Ag2Ga2SeSTe2 (C2), +1% (001) biaxial strain by evGW0@r2SCAN -> calculated minimum direct band gap 1.374 eV
LiNiO2 (P21/c) by PBEsol -> total magnetic moment per atom 0.25 μ_B/atom
Heusler TaCo2Al by r2SCAN -> electronic DOS in a window of about ±0.2 eV centered on the Fermi energy 0.206 states/eV per atom, mean magnitude of the group velocity on the Fermi surface 4.962 10⁵ m/s, spin polarisation in the vicinity of the Fermi level 100 %, maximum local spin moment 1.167 Bohr magnetons [expt.: ordered moment 0.75 μB (for Co)]
Mg4Al (Immm) by LDA -> average volume per atom 20.5 Å3/atom
W5Ti3 (Pm) by PBEsol -> ρ(300 K) 103.2 μΩ-cm
MgAu2Al (P4/mmm) by r2SCAN -> electronic DOS in a window of about ±0.2 eV centered on the Fermi energy 0.245 states/eV per atom, mean magnitude of the group velocity on the Fermi surface 12.92 10⁵ m/s, G_H 32.93 GPa, Young's modulus (Voigt–Reuss–Hill average) 90.30 GPa, elastic modulus C11 184.4 GPa, elastic modulus C12 64.88 GPa
cubic BAs (F-43m), +1.6% uniaxial strain along [110] by GFN1-xTB (tight binding) -> calculated minimum direct band gap 3.268 eV [expt.: unstrained BAs (F-43m): smallest direct gap 4.12 eV (298 K, ellipsometry)]
ScBiO3 (Cc), +3% (100) biaxial strain by r2SCAN -> average volume per atom 14.4 Å3/atom [expt.: unstrained ScBiO3 (C2): volume 13.73 Å³/atom (diffraction)]